chalcopyrite ZnGeAs2 by OFR2 => K0 68 GPa
dolomite CaMg(CO3)2 (R-3, No. 148) by revPBE => K0 79 GPa [experimental value: bulk modulus 94.9 GPa (dolomite, ordered, single crystal, ultrasonic)]
wüstite (FeO) by BLYP => spin magnetic moment of Fe 3.36 Bohr magnetons [experimental value: ordered moment 4.03 μB (for Fe, for the composition Fe₀.₉₉O, at 8 K, by neutron diffraction, on a powder)]
HoPt3 (Pm-3m, No. 221) by rVV10 => ΔEf -1.0 eV per atom
alpha-BaZn2As2 by BLYP => average volume per atom 26 Å^3/atom [experimental value: volume 23.19 Å³/atom (diffraction)]
monoclinic GaTe (C2/m, No. 12), structure from r2SCAN with the rVV10 vdW correction by LC-ωPBE => theoretical electronic band gap 5.9 eV [experimental value: band gap 1.8 eV (layered, 0 K)]
cubic BaF2 (Fm-3m, No. 225) by HSEsol => theoretical electronic band gap 8.8 eV [experimental value: band gap 11.0 eV (cubic fluorite)]
half-Heusler HfNiSn (F-43m) by rVV10 => K0 124 GPa
Cr3B4 (Immm) by PBE+D3 => magnetization M 0.0 μB per atom
rock salt RbF (Fm-3m, No. 225) by GGA-PBEsol => average volume per atom 22 Å^3/atom [experimental value: volume 22.43 Å³/atom (diffraction)]
cubic Ag3PO4 by vdW-DF-cx => ΔEf -1.1 eV per atom [experimental value: formation enthalpy -1.28 eV/atom (cubic, 298 K)]
chalcopyrite AgFeSe2 by r²SCAN0 => ΔEf -0.5 eV per atom
zircon-type YbVO4 by GGA-PBE => ΔEf -2.7 eV per atom
lawrencite (FeCl2) (R-3m, No. 166) by PBE0 => length of lattice vector a 3.610 Å, unit-cell parameter c 19.900 Å [experimental value: a = 3.593, c = 17.6 Å (CdCl2 type, 298 K)]
CdCl2 (R-3m, No. 166) by GGA-PBEsol => length of lattice vector a 3.819 Å, unit-cell parameter c 18.755 Å [experimental value: a = 3.86, c = 17.5 Å (C19)]
wurtz-stannite AgCd2GaS4 by r²SCANh => ΔEf -0.8 eV per atom
cadmium ferrite (CdFe2O4) by GGA-PBE => average volume per atom 12 Å^3/atom
Cs2MgGe3Se8 (P212121, No. 19) by GGA-PBE => length of lattice vector a 7.824 Å, unit cell dimension b 13.874 Å, unit-cell parameter c 18.041 Å [experimental value: a = 7.663, b = 12.724, c = 17.772 Å (293 K, diffraction, on the paper's own axes)]
Li2Mo2O5(SeO3)2 (Pmn21, No. 31) by DFT-LDA => ΔEf -1.9 eV per atom
otavite (CdCO3) (R-3c) by r²SCAN+D4 => ΔEf -1.5 eV per atom [experimental value: formation enthalpy -747 kJ/mol (G0_1, 298 K)]
rutile SnO2 by vdW-DF3-opt2 => theoretical electronic band gap 0.8 eV [experimental value: band gap 3.5 eV (approximate)]
CaCu5-type LaNi5 (P6/mmm, No. 191) by BLYP => spin magnetic moment of Ni 0.36 Bohr magnetons
RbBO2 (R-3c, No. 167) by rVV10 => length of lattice vector a 13.252 Å, unit-cell parameter c 7.580 Å [experimental value: a = 13.157, c = 7.743 Å (293 K)]
bertrandite Be4Si2O7(OH)2 by optB88-vdW => K0 74 GPa [experimental value: bulk modulus 72 GPa (bertrandite, high-pressure X-ray diffraction)]
gamma-Ge3N4 (Fd-3m) by PET-MAD, Reuss's bound at 300 K, on a structure that the potential relaxed and DFT didn't => K0 224 GPa [experimental value: bulk modulus 322 GPa (laser ultrasonics)]
zabuyelite (Li2CO3) (C2/c) by vdW-DF3-opt2 => average volume per atom 10 Å^3/atom [experimental value: volume 9.74 Å³/atom (diffraction)]
pseudowollastonite-type SrSiO3 by RPBE => ΔEf -2.9 eV per atom [experimental value: formation enthalpy -1633.9 kJ/mol (298 K)]
Pb4V2O4(Se2O5)(SeO3)4 (Fdd2, No. 43) by HSEsol => ΔEf -1.3 eV per atom
BeAlSiO4(OH) (P21/c) by revTPSS => ΔEf -2.6 eV per atom [experimental value: formation enthalpy -2533 kJ/mol (euclase, 298 K)]
ilmenite CoTiO3 by r²SCANh => theoretical direct gap Eg^dir 2.93 eV
zinc blende CuBr by revPBE+D3 => C33 57.7 GPa, C44 13.4 GPa, C66 13.4 GPa [experimental value: C44 14.7 GPa]
B1 CaTe by r²SCAN+D4 => length of lattice vector a 6.354 Å [experimental value: a = 6.34 Å (rock-salt, 298 K)]